Calculated properties

Within MACE-MPA-0 (machine-learned potential), TiWCo4 in F-43m (+2.25% biaxial strain in the (111) plane) is found to have a volume of 13 Å^3/atom.
Within PET-MAD-S 1.6 (machine-learned potential), wurtzite magnesium telluride (+0.8% biaxial strain parallel to (11-20)) is found to have a volume of 34 Å^3/atom. Experimentally, unstrained MgTe (P63mc) has a volume of 32.42 Å³/atom (diffraction).